Crystal & Space group & System & Theory & Remark & Result & experiment \\
\hline
tetragonal Pb$_2$TiZrO$_6$ & P4/mmm, #123 & - & SevenNet-0 (machine-learned potential) & - & volume per atom 13.7 Å3/atom & - \\
cubic CdTe & - & - & DFT-r2SCAN & - & volume per atom 35.3 Å3/atom & volume = 34.01 Å³/atom (diffraction) \\
cubic LaAlO3 & Pm-3m & -1.5% uniaxial strain along [110] & DFT-HSE06 & - & calculated electronic band gap 4.66 eV & unstrained LaAlO3 (R-3c): band gap = 5.6 eV (single crystal, optical measurement) \\
Mn3WO6 & R3 & - & MACE-MPA-0 (machine-learned potential) & - & volume per atom 12.5 Å3/atom & Mn3WO6 (R-3): volume = 11.96 Å³/atom (diffraction) \\
NiCr2O4 & Fd-3m & +3% biaxial strain in the (001) plane & MACE-MPA-0 (machine-learned potential) & - & energy relative to the unstrained structure 16.96 meV per atom; mean in-plane stress σ$_∥$ (positive = tensile) 8.473 GPa & - \\
tetragonal Na$_2$TaNbO$_6$ & P4/mmm, #123 & - & MACE-MPA-0 (machine-learned potential) & - & volume per atom 12.8 Å3/atom & - \\
orthorhombic NbNiSi$_4$ & Amm2, #38 & external pressure of 4 GPa & WC & - & mean density of states in a window of roughly ±0.2 eV centred on E$_F$ 0.521 states/eV per atom & - \\
β-NaS & P6$_3$/mmc, #194 & +3% equibiaxial strain in (0001) & LDA (VWN) & - & calculated E$_g$ (direct) 1.181 eV & - \\
PbBaZr2O6 & P4/mmm & +1% uniaxial strain along [100] & DFT-r2SCAN & - & lattice parameter c 8.347 angstrom; density ρ 7.022 g/cm3; nearest-neighbor distance averaged over all atoms 2.261 angstrom; minimum first-shell distance around Zr 2.065 angstrom; longest center-to-vertex distance in the Zr coordination polyhedron 2.113 angstrom; avg. transverse strain ε$_T$ -0.219 % & - \\
ZrTaSi4 & F222 & on the lattice of TiTaSi4 & PBE+SOC & - & mean density of states in a window of roughly ±0.2 eV centred on E$_F$ 0.193 states/eV per atom & - \\
rhombohedral Sc$_2$Y$_2$AlN$_5$ & R3m, #160 & - & MACE-MPA-0 (machine-learned potential) & - & frequency of the lowest Γ-point optical mode (negative values denote imaginary frequencies) 99.55 1/cm & - \\
orthorhombic Fe$_3$PtPd$_4$Ni$_4$ & Pmm2, #25 & - & AM05 & - & magnetization M 1.13 μB per atom & - \\
CaZrO3 & P3m1 & -2% biaxial strain in the (0001) plane & SevenNet-l3i5+D3(BJ) (machine-learned potential) & without LO-TO splitting & highest-frequency Γ mode without LO–TO splitting 616 1/cm & - \\
orthorhombic AgNbO$_3$ & Cmcm, #63 & +0.5% uniaxial deformation along [001] & DFT-PBEsol & - & energy relative to the unstrained structure 0.242 meV per atom; stress along the uniaxial loading direction (positive for tension) 1.535 GPa & - \\
SnSiGe2 & P3m1 & - & DFT-PBE & - & unit-cell parameter a 4.176 angstrom; lattice parameter c 20.53 angstrom; density ρ 4.692 g/cm3; nearest-neighbor distance averaged over all atoms 2.505 angstrom & - \\
orthorhombic TaNbAsP & Imm2, #44 & +3% biaxial strain parallel to (010), zero out-of-plane strain & PET-OMat-S (machine-learned potential) & - & energy relative to the unstrained structure 34.74 meV per atom; mean in-plane stress σ$_∥$ (positive = tensile) 10.24 GPa & - \\
cubic CaNi$_2$ & Fd$\bar{3}$m, #227 & lattice fixed to that of CaPd$_2$ & AM05 & - & mean density of states in a window of roughly ±0.2 eV centred on E$_F$ 1.056 states/eV per atom; electron spin polarization in an energy window around E$_F$ -29.24 %; maximum atom-resolved spin moment 0.263 μB & - \\
orthorhombic PbO & Pmn2$_1$, #31 & lattice fixed to that of SnO & rev-vdW-DF2 & doubtful & average nearest-neighbor distance at the 3-coordinate Pb site 2.301 angstrom & - \\
orthorhombic InSnO$_3$Br & Pmmm, #47 & +1.6% equibiaxial strain in (001) & MACE-MPA-0 (machine-learned potential) & - & energy relative to the unstrained structure 6.049 meV per atom; mean in-plane stress σ$_∥$ (positive = tensile) 3.501 GPa & - \\
SnHf2SiO8 & P2 & - & DFT-PBE & doubtful & direction-averaged hole mass m$_h$ (harmonic mean) 2.045 m_0 & - \\
Mn2TaNbO7 & Cmc21 & - & DFT-r2SCAN & - & maximum atom-resolved spin moment 4.580 μB & - \\
tetragonal In$_2$PAs & P$\bar{4}$m2, #115 & - & DFT-PBE & - & volume per atom 28.0 Å3/atom & - \\
wurtzite ZnSe & - & - & DFT (LDA) & - & ε(0) 9.8 & ZnSe (cubic, F-43m): static permittivity = 9.1 (300 K) \\
wurtzite AlAs & P63mc & -0.75% uniaxial strain along [1-100] & GFN1-xTB (tight binding) & without LO-TO splitting & highest-frequency Γ mode without LO–TO splitting 345 1/cm & unstrained AlAs (zinc blende, F-43m): highest zone-centre phonon = 363 cm⁻¹ (Raman) \\
ε-GaTe & - & - & rev-vdW-DF2 & - & bulk modulus 25 GPa & GaTe (C2/m): bulk modulus = 36.1 GPa (high-pressure diffraction) \\
trigonal InAlN$_2$ & P3m1, #156 & +2.25% uniaxial deformation along [1$\bar{1}$00] & GLLB-SC & - & direction-averaged hole mass m$_h$ (harmonic mean) 0.557 m_0 & - \\
hexagonal MoTaTe$_4$ & P$\bar{6}$m2, #187 & +2% equibiaxial strain in (0001) & LDA+SOC & - & mean density of states in a window of roughly ±0.2 eV centred on E$_F$ 0.478 states/eV per atom & - \\
orthorhombic CoB & Cmcm, #63 & +2.4% uniaxial deformation along [100] & DFT-PBE & - & unit-cell parameter a 2.929 angstrom; unit cell dimension b 7.150 angstrom; lattice parameter c 3.008 angstrom; density ρ 7.352 g/cm3; nearest-neighbor distance averaged over all atoms 1.945 angstrom; minimum first-shell distance around B 1.825 angstrom & unstrained CoB (Pnma): density = 7.32 g/cm³ (theoretical density) \\
trigonal TaHf$_2$C$_2$Si & P3m1, #156 & lattice fixed to that of TaTi$_2$C$_2$Si & DFT-PBEsol & - & calculated electronic band gap 0.00 eV & - \\
orthorhombic NaCuH$_2$S$_2$ & Pccm, #49 & - & DFT-r2SCAN & - & volume per atom 16.3 Å3/atom & - \\
Ca4BiNbS8 & C2/m & - & DFT-PBEsol & doubtful: it includes the strain energy of another functional's geometry & formation enthalpy -1.28 eV/atom & - \\
monoclinic Sc$_2$BiAlO$_6$ & Cm, #8 & - & mBJ & - & CBM effective mass 1.12 m_0 & - \\